Crystal, Space group, Case, Functional, Remark, Result, lab value
Al3GaN4, No. 215, "under biaxial strain of +1.5% in the (111) plane, other dimensions fixed", B3LYP, -, calculated band gap Eg 5.0 eV, "Al0.75Ga0.25N (alloy, wurtzite, P63mc): band gap = 5.25 eV (film, 300 K, deep-UV photoluminescence)"
HfS4Zr, No. 12, -, rev-vdW-DF2, -, mean atomic volume 23 Å3/atom, -
WZn, No. 11, -, r2SCAN+rVV10, doubtful: it includes the strain energy of another functional's geometry, ΔHf 0.2 eV atom⁻¹, -
Ba2GaO6Ta, No. 225, -, r2SCAN, doubtful, directionally averaged hole effective mass (harmonic mean) 1.299 mₑ, -
CoFePt4Ta2, No. 65, constrained to the Ta2FeCoNi4 lattice, HSE06, doubtful: it relaxed to a cell whose proportions differ from the given one's by over 8%, net spin moment 0.5 Bohr magnetons per atom, -
copper aluminum ditelluride (CuAlTe2), No. 166, -, r2SCAN, -, (ρλ)_ab 19.07 10⁻¹⁶ Ω m²; product of resistivity and electron mean free path along the c direction 17.64 10⁻¹⁶ Ω m², -
Nb3VO10, Pm, -, r2SCAN+D3(BJ), doubtful: the cell and its end members may not have kept one structure, mixing energy relative to V2O5 and Nb2O5 in the P21/m structure 29.09 meV per atom, -
AsClSr2, No. 166, (0001)-plane biaxial strain: +2%, PBEsol, without LO-TO splitting, maximum zone-center phonon frequency (no LO-TO splitting) 157 1/cm, -
WMo2Ta, P4/mmm, -, PBEsol, -, "elastic tensor component C13 172.1 GPa; elastic tensor component C33 476.6 GPa; elastic tensor component C44 108.8 GPa; Poisson's ratio from the Hill-averaged bulk and shear moduli 0.303; speed of sound (longitudinal, polycrystalline) 5.514 km/s; transverse elastic wave velocity in the polycrystal 2.929 km/s", -
AgPd, No. 129, "m/n superlattice, m = 2, n = 2", SG4, -, mean atomic volume 15 Å3/atom, -
Rb2Na2HgAs2, R-3m, -, LDA, doubtful, directionally averaged hole effective mass (harmonic mean) 1.181 mₑ, -
Si2Ta3Zr, No. 42, -, r2SCAN, -, ρ_calc 11.43 g/cm³; average nearest-neighbor distance 2.632 Å; length of lattice vector a 5.115 Å; cell parameter along the b axis 8.922 Å; c-axis lattice parameter 8.790 Å; mean distance d_avg of the 15 nearest atoms from the Zr site 3.062 Å, -
Pt2Se4TaTe2, No. 12, -, rVV10, -, ΔHf -0.3 eV atom⁻¹, -
Nb2PtTa2, No. 8, +2.4% uniaxial strain parallel to [010], SevenNet-l3i5 (machine-learned potential), without LO-TO splitting, maximum zone-center phonon frequency (no LO-TO splitting) 179 1/cm, -
Bi2In2Sn, No. 12, (100)-plane biaxial strain: -0.5%, HSE06, -, calculated band gap Eg 0.0 eV, -
Sr4YSc7O16, Pm, -, HSE06, -, calculated Eg (direct) 5.167 eV, -
Br2Cl4KNaTe, No. 5, -, PBEsol, -, incompressibility 11 GPa, -
BeGa2SiN4, I-42m, -, SevenNet-0 (machine-learned potential), -, mean atomic volume 10 Å3/atom, -
InAlP2, P-4m2, -1.5% biaxial strain in the (100) plane, PBEsol, doubtful, average ε∞ 9.475; directionally averaged long-wavelength refractive index 3.078, "InAlP2 (alloy, F-43m): refractive index = 2.9251 (film, at 1735.21 nm, spectroscopic ellipsometry at 1.735 µm)"
Nb2W2CN3, Pmm2, on the lattice of V2W2CN3, r2SCAN, -, λep 0.505; electronic mean free path ℓ at room temperature 6.326 nm, -
BeBi2K4, No. 166, -, PBEsol, -, mean atomic volume 41 Å3/atom, -
Cu2MgSiTe4, No. 121, -, PBEsol, -, Debye temperature from elastic constants 221.4 K, -
BaCsF6FrSr, No. 216, -, AM05, -, average ε∞ 2.277; directionally averaged long-wavelength refractive index 1.509; birefringence (ne − no) 0.000, -
AsCdGe2MgP3, No. 1, +1.5% uniaxial strain parallel to [010], r2SCAN, without LO-TO splitting, maximum zone-center phonon frequency (no LO-TO splitting) 376 1/cm, -
3R-MoSSe, No. 160, -, PBEsol+DMFT, -, largest persistent d-electron local moment in the paramagnet 0.000 μB; largest equal-time local magnetic moment of any d shell 1.741 μB, -
C2LaLu, No. 166, -, PBEsol, -, incompressibility 110 GPa, -
aluminum antimonide (AlSb), No. 136, -, LC-ωPBE, -, calculated band gap Eg 5.5 eV, AlSb (F-43m): band gap = 1.58 eV (indirect)
Mg2STe, No. 31, under 1.5 GPa pressure, r2SCAN, -, frequency of the lowest Γ-point optical mode (negative values denote imaginary frequencies) 49.35 1/cm, -
Ba4InP4Tl3, No. 8, -, PBEsol, -, transverse elastic wave velocity in the polycrystal 1.868 km/s; Debye temperature from elastic constants 197.3 K, -
AgCuMo5Ti, No. 25, -, HSE06, -, average DOS within approximately ±0.2 eV of the Fermi level 0.820 states/eV per atom, -
Co2LaSi2Zr, No. 164, -, SevenNet-l3i5 (machine-learned potential), without LO-TO splitting, maximum zone-center phonon frequency (no LO-TO splitting) 305 1/cm, -
GeW, No. 198, -3% uniaxial strain parallel to [111], MS-B86bl, -, average DOS within approximately ±0.2 eV of the Fermi level 0.597 states/eV per atom, -